Calculated properties

Compound & Symmetry & System & Theory & Remark & Result & observed \\
\hline
Sc$_3$SiSe$_2$(010) surface & Immm & 10.8 Å film & PBEsol & - & work function 3.63 eV & - \\
Pd8Te & - & (110) film, about 12 Å thick & HSE06 & - & work function 4.96 eV & - \\
Ge2SbTe3 & P21/m & - & r²SCAN+rVV10 & - & volume 30.4 Å³/atom & - \\
ordered In$_{0.8}$Ga$_{0.2}$As(100) surface & I-4 & 9.5 Å film & HSE06 & - & calculated band gap 1.27 eV & In0.8Ga0.2As (alloy, zinc blende, F-43m): band gap 0.52 eV (film, 300 K, photoluminescence) \\
NbSe$_2$ & P6$_3$/mmc & Ru replacing Nb (site 2 of 2), 1 in 16 & r²SCAN+D3(BJ) & - & density of states within about 0.4 eV of the Fermi level 0.491 states/eV per atom & - \\
Zn$_2$OSe(110) surface & I-42d & 3.6 Å film & PBEsol & - & ionization potential 6.15 eV & - \\
Ba$_2$Si$_3$ & Cmcm & - & HSE06 & - & calculated band gap 0.00 eV & - \\
beta-HgS & F-43m & Mn substituting for Hg, 1 in 16 & r²SCAN+rVV10 & - & net spin moment of the cell 4.926 μB; largest spin moment on one atom 4.295 μB & - \\
Lu$_2$Sc$_4$Al$_2$N & I4/mmm & - & PET-OMAD-S (machine-learned potential) & - & volume 19.8 Å³/atom & - \\
SnSTe(110) surface & Imma & 5.5 Å film & PET-OMat-S (machine-learned potential) & - & surface energy 0.16 J/m2 & - \\
Cu3Au-type VIr$_3$ & - & - & HSE12s & - & calculated band gap 0.00 eV & - \\
TiPtSTe$_3$ & P3m1 & N replacing S, 1 in 4 & LDA & doubtful: it includes the strain energy of another functional's geometry & substitution energy 0.12 eV & - \\
SrMnTeO6 & P312 & (11-20) surface, 7.6 Å film & HSE12 & - & largest spin moment on one atom 2.772 μB & - \\
PdNi$_3$Au$_3$In$_3$ & P3m1 & neutral missing Ni atom (next to 5 Au, 3 In and 3 Ni), 30-atom cell & r²SCAN & - & mean outward shift of the defect site's first shell of neighbours -0.035 Å; largest shift of a host atom 0.172 Å & - \\
MgAg$_2$GeSe$_4$(100) surface & I-4 & 5.9 Å film & LDA & - & ionization potential 5.82 eV & - \\
ZrAuGa(11-20) surface & P-6m2 & 8.7 Å film & PBEsol & - & density of states within about 0.2 eV of the Fermi level 0.925 states/eV per atom & - \\
VTaC$_2$(100) surface & C2/m & 6.5 Å film & r²SCAN & - & mean distance to the nearest neighbour 2.070 Å; distance between the film's outermost nuclei 4.476 Å; shortest distance between two atoms 1.962 Å & - \\
AlB2-type MgB$_2$ & - & F replacing B, 1 in 48 & r²SCAN & - & density of states within about 0.4 eV of the Fermi level 0.169 states/eV per atom & - \\
MgZnS2 & Pmn21 & Cd substituting for Zn, 1 in 16 & TM & doubtful: it includes the strain energy of another functional's geometry & substitution energy 0.34 eV & - \\
BaAuSn(11-20) surface & P-6m2 & 9.8 Å film & PBEsol & - & mean distance to the nearest neighbour 2.947 Å; distance between the film's outermost nuclei 7.700 Å; shortest distance between two atoms 2.717 Å & - \\
Ca2VN3 & Cmc21 & neutral N interstitial, 36-atom cell & HSE12s & - & calculated widest gap near the Fermi level 2.391 eV; calculated gap between filled and empty levels 2.391 eV; net spin moment of the cell 1 μB; largest spin moment on one atom 0.284 μB & - \\
NiTeO & P4/nmm & - & PBEsol & - & volume 17.3 Å³/atom & - \\
Cs$_2$CaClI$_3$(010) surface & Immm & 12.1 Å film & vdW-DF-C09 & - & calculated band gap 3.99 eV & - \\
B$_3$N$_2$P(100) surface & I-4m2 & 4.2 Å film & r²SCAN+D3(BJ)-ATM & - & calculated band gap 0.00 eV & - \\
Nb$_4$AlSiC$_2$ & P-6m2 & As replacing Si, 1 in 4 & r²SCAN & - & substitution energy -0.32 eV & - \\
CoAgCu2 & R3m & (11-20) surface, 3.9 Å film & HSE06 & - & density of states within about 0.2 eV of the Fermi level 0.248 states/eV per atom; spin polarisation near the Fermi level 4.05 %; largest spin moment on one atom 2.207 μB & - \\
BaSrCdPBi & Cmc21 & (100) surface, 9.2 Å film & r²SCAN & - & electron affinity 2.81 eV & - \\
Ag(311) surface & - & 7.3 Å film & mBEEF & - & density of states within about 0.2 eV of the Fermi level 0.257 states/eV per atom & - \\
Mn$_2$YGeSi & - & thin (100)-oriented layer, about 8 Å thick, with Cr for the outermost Mn & PBEsol & - & mean distance to the nearest neighbour 2.474 Å; height between the outermost atoms 6.064 Å; distance from a replaced site to the nearest atom of the rest of the film 2.366 Å & - \\
Ga5AlN6 & Pmm2 & - & optB88-vdW & - & calculated widest gap near the Fermi level 2.091 eV; calculated gap between filled and empty levels 2.091 eV & - \\
Co$_2$Ni$_2$Cu & P-3m1 & - & PBEsol & - & magnetic moment 0.86 μB/atom & - \\
Y3CBi & P4/mbm & (100) surface, 3.4 Å film & PBEsol & - & density of states within about 0.2 eV of the Fermi level 1.132 states/eV per atom & - \\